Computed values

r²SCAN+D4 predicts that a neutral Zn vacancy (site 3 of 7) in Zn7S5Te2 (space group Cm) (28-atom cell, from the pure elements) has a defect formation energy of 3.2 eV.

DFT (PBEsol) gives TaWN (space group P31m) a density of states within about 0.4 eV of the Fermi level of 0.484 states/eV per atom.

EAM (force field) predicts that CoAgAl2 (space group I-4m2) (remark: doubtful: it relaxed to a cell whose proportions differ from the given one's by over 8%) has a volume of 15 Å³ per atom.

hybrid DFT (HSE06) gives Zr2Co (space group I4/mcm) a volume of 18 Å³ per atom. When it is measured, the volume is 18.62 Å³/atom (diffraction).

DFT (PBEsol) gives the (11-20) surface of SrCaPtAl (space group R3m) (t_film = 6.5 Å) a calculated band gap of 0.0 eV.

r²SCAN+D3(BJ)-ATM gives the (110) surface of Mg3La4Sc (space group P4/mmm) (13.7 Å film) (remark: doubtful: the cells may differ in a second way, such as a distortion that only some of them made, so their differences needn't come from the stated change) a work function of 3.0 eV.

HSE12s gives the (001) surface of Ba2TaN3 (space group C2/c) (t_film = 19.7 Å) (remark: doubtful: it includes the strain energy of another functional's geometry) a surface energy of 0.7 J/m².

DFT (r2SCAN) gives Mg substituting for Ag in BaLa3Ag4 (space group P4/mmm) (1 in 16) a substitution energy of 0.4 eV.